According to HSE03, cubic KBiHfTiO₆ (space group F4̄3m, cubic) has a computed E_g^dir of 2.307 eV. At the HSE03 level, trigonal In₄TeSeS₂ (space group P3m1, trigonal) (-1.5% (0001) biaxial strain) shows a computed E_g^dir of 0.675 eV. According to GGA-PBEsol, berthierite (FeSb2S4) (space group Pnma) (at 4 GPa) (remark: doubtful: the gap is so narrow that the bands may be crossed or inverted) has a computed E_g^dir of 0.292 eV. At the rSCAN level, a free-standing 2D crystal of H₃OCl shows a computed E_g^dir of 6.735 eV. At the PBE0 level, zinc blende gallium monoarsenide (space group F4̄3m, cubic) (-0.75% (110) biaxial strain) shows a computed E_g^dir of 1.525 eV. Measurements on unstrained GaAs (zincblende, F-43m) find a band gap of 1.42 eV (300 K, spectroscopic ellipsometry). At the r²SCAN level, rutile GeO2 (space group P42/mnm) (at 6 GPa) shows a computed E_g^dir of 2.639 eV. When GeO2 (rutile, P42/mnm) at ambient pressure is measured, the band gap is 4.68 eV. According to HSE, orthorhombic KCO₂ (space group Pbam, orthorhombic) (shear strain of +4.5% between the [010] and [001] directions) has a computed E_g^dir of 4.490 eV. According to LDA, Hf3ZrO8 (space group I-42m) has a computed E_g^dir of 4.323 eV. At the GW (G0W0@PBEsol) level, rhombohedral molybdenum(IV) selenide (space group R3m, rhombohedral) (same cell size and shape as MoS₂) shows a computed E_g^dir of 1.810 eV. Measurements on unstrained MoSe2 (P63/mmc) find a smallest direct gap of 1.54 eV (spectroscopic ellipsometry). According to r²SCAN, cubic BaCaZr₂O₆ (space group Fm3̄m, cubic) has a computed E_g^dir of 3.811 eV. At the rev-vdW-DF2 level, PtS2 (space group P63mc) (on the lattice of SnS2) shows a computed E_g^dir of 1.053 eV. At the HSE level, tetragonal Ba₂SrTi₃O₉ (space group P4mm, tetragonal) (+3% (100) biaxial strain) shows a computed E_g^dir of 3.829 eV. According to HSE03, MgSnN2 (space group P3m1) (-3% biaxial strain in the (0001) plane) has a computed E_g^dir of 0.639 eV. Measurements on unstrained MgSnN2 (alloy, Fm-3m) find a band gap of 2.3 eV. According to HSE06@PBE, rhombohedral lanthanum lutetium oxide (space group R3̄c, rhombohedral) (P = 4 GPa) has a computed E_g^dir of 6.334 eV. Measurements on LaLuO3 (Pnma) find an optical gap of 5.6 eV (at an unstated temperature, on a single crystal). At the r²SCAN level, tetragonal Pb₂HfZrO₆ (space group P4/mmm, tetragonal) shows a computed E_g^dir of 2.897 eV. According to PBE0@PBE, wurtzite cadmium(II) telluride ([11̄00] axis strained uniaxially by -1%) has a computed E_g^dir of 2.213 eV. When CdTe (P63mc) is measured, the band gap is 1.47 eV (film, UV-Vis absorption). At the HSE level, tetragonal caustic soda (space group P4/nmm, tetragonal) shows a computed E_g^dir of 4.547 eV. At the r²SCAN level, trigonal CdZnO₂ (space group P3m1, trigonal) shows a computed E_g^dir of 0.402 eV. At the HSE06@PBE level, rock-salt SrO (space group Fm-3m) shows a computed E_g^dir of 5.057 eV. As measured, it has a smallest direct gap of 5.79 eV (NaCl type, single crystal, 2 K, direct gap at X point). According to HSE, sperrylite (platinum diarsenide) has a computed E_g^dir of 1.334 eV. According to GGA-PBEsol, rhombohedral In₆AlP₅As₂ (space group R3m, rhombohedral) (+1.5% (0001) biaxial strain) has a computed E_g^dir of 0.290 eV. At the GW (G0W0@PBE) level, scheelite-type calcium molybdenum oxide (space group I4₁/a, tetragonal) shows a computed E_g^dir of 5.358 eV. Experimentally, it has a band gap of 3.79 eV (tetragonal scheelite, powder, UV-vis diffuse reflectance). According to HSE06@PBE, Ga2CS (space group R3m) (+2% uniaxial strain along [0001]) has a computed E_g^dir of 1.977 eV. According to GFN1-xTB (tight binding), hexagonal W₃ZrS₄Se₄ (space group P6̄m2, hexagonal) (under biaxial strain of +2.4% in the (0001) plane, other dimensions fixed) (remark: doubtful: it relaxed to a cell whose proportions differ from the given one's by over 8%) has a computed E_g^dir of 0.465 eV.